DFT results

Ag₃Cu₂NiSn₂ (#25) was studied in MACE-MPA-0 (machine-learned potential), where its polycrystalline shear modulus in the Voigt-Reuss-Hill approximation equals 23.53 GPa, its isotropic Young's modulus in the Voigt–Reuss–Hill (VRH) scheme equals 64.60 GPa, its Poisson's ratio νH in the Hill approximation equals 0.373, its longitudinal sound speed in the polycrystalline material equals 3.542 km/s, its transverse acoustic velocity vT in polycrystalline form equals 1.595 km/s and its elastic Debye temperature θD equals 209.3 K.

zirconium oxysulfide (ZrOS) (#198) was studied in PET-OMAD-S (machine-learned potential), where its K0 equals 136 GPa.

CaCdCl₄ (#12) was studied in PET-OMat-S+D3(BJ) (machine-learned potential), where its atomic volume equals 26.3 Å³/atom.

K₃ClBr₂ (#156) (P3m1 atomic arrangement with 12% mixed pairs) was studied in DFT (PBEsol), where its atomic volume equals 33.7 Å³/atom.

Mn₃PtRu₂Sb₃ (#156) was studied in DFT (PBEsol), where its atomic volume equals 18.3 Å³/atom.

Within DFT (PBE), Nd₁₁Ni₄In₉ (#65) is found to have a unit-cell parameter a of 14.87 Å, a b lattice parameter of 22.29 Å and a c lattice constant of 3.763 Å. In the lab, Nd11Ni4In9 (Cmmm) shows a = 14.729 Å (polycrystal, powder X-ray diffraction, on the paper's own axes).

HfSnS₄ (#164) (keeping the HfSnSe₄ lattice) was studied in PBE+D3(BJ), where its K0 equals 16 GPa.

Within DFT (PBE), rutile vanadium dioxide (remark: without LO-TO splitting) is found to have a highest Γ-point phonon frequency of 660 cm⁻¹. Measurements on VO2 (low-temperature phase, P21/c) find a highest zone-centre phonon of 710 cm⁻¹ (infrared-active, E perpendicular to a_m, infrared spectroscopy).

Within optB88-vdW, Zr2SeTe3 (P3m1) (remark: doubtful) is found to have a near-Fermi-level density of states (DOS, window half-width ≈ 0.2 eV) of 0.232 states/eV per atom.

Within PBE+rVV10L, titanium nitride (TiN) (#225) (keeping the ScN lattice) is found to have a C44 of 131.6 GPa, a Poisson's ratio νH in the Hill approximation of 0.156, a longitudinal sound speed in the polycrystalline material of 7.587 km/s, a transverse acoustic velocity vT in polycrystalline form of 4.845 km/s and an elastic Debye temperature θD of 703.6 K. When unstrained TiN (B1, Fm-3m) is measured, the Debye temperature is 636 K (calorimetric, computed per mole of metal atoms, not per mole of all atoms, low-temperature specific heat). When unstrained TiN (Fm-3m) is measured, the Poisson's ratio is 0.222 (ceramic, hot isostatically pressed at 180 MPa, about 99.3% dense, vibrating discs), the longitudinal speed of sound is 9.4 km/s (Brillouin scattering) and the transverse speed of sound is 5.72 km/s (Brillouin scattering). When unstrained TiN (cubic, Fm-3m) is measured, the C44 is 163 GPa.

half-Heusler ScNiBi was studied in DFT-LDA, where its Poisson's ratio νH in the Hill approximation equals 0.268, its longitudinal sound speed in the polycrystalline material equals 4.590 km/s, its transverse acoustic velocity vT in polycrystalline form equals 2.585 km/s and its elastic Debye temperature θD equals 320.7 K.

NbP (P-6m2) (on the lattice of WP) was studied in DFT (PBEsol), where its K0 equals 281 GPa. Experimentally, unstrained NbP (I41md) has a bulk modulus of 207 GPa (synchrotron XRD in a diamond anvil cell).

Within DFT (PBE), simple cubic Bi (Pm-3m) is found to have a K0 of 47 GPa. In the lab, Bi (R-3m) shows a bulk modulus of 31.5 GPa (298 K, isothermal).

fcc copper (+2% (001) biaxial strain) was studied in EAM (force field), where its E(ε) − E(0) equals 2.659 meV/atom and its average in-plane normal stress (+ tensile, − compressive) equals 1.660 GPa.

AgLi₂N (#123) was studied in SevenNet-0 (machine-learned potential), where its E_form equals -0.11 eV/atom.

Ga₃AlN₄ (#25) was studied in DFT-LDA, where its calculated minimum direct band gap equals 2.262 eV. Experiment gives Ga3AlN4 (alloy, P63mc) a band gap of 3.95 eV (film, 106 nm, 300 K, spectroscopic ellipsometry).

NaInO2 (R-3m) was studied in DFT (PBEsol), where its E_form equals -1.73 eV/atom.

NaPdIn (#216) (under 1.5 GPa pressure) was studied in DFT (PBE), where its atomic volume equals 22.9 Å³/atom.

AgAlSSe (#160) was studied in DFT (PBE) (remark: without LO-TO splitting), where its highest Γ-point phonon frequency equals 510 cm⁻¹.

hafnium titanate (HfTiO₄) (#65) was studied in hybrid DFT (HSE06), where its calculated minimum direct band gap equals 3.747 eV.

SrCaZr₂O₆ (#123) was studied in SevenNet-l3i5 (machine-learned potential), where its wavenumber of the lowest-lying optical phonon at the Brillouin zone centre (negative if imaginary) equals -192.0 cm⁻¹.

Within PET-OMat-S (machine-learned potential), Sn₂Zn₂Se₃Te (#47) is found to have an E_form of -0.29 eV/atom.

AgCuCr₃O₇ (#69) was studied in PBE+U, where its unit-cell parameter a equals 5.736 Å, its b lattice parameter equals 11.21 Å and its c lattice constant equals 16.50 Å.

La2CrO6 (I-42m) (on the lattice of La2MoO6) was studied in DFT (PBE) (remark: doubtful), where its average nearest-neighbour interatomic distance equals 2.019 Å and its mean Cr-site bond distance (CN = 4) equals 1.663 Å.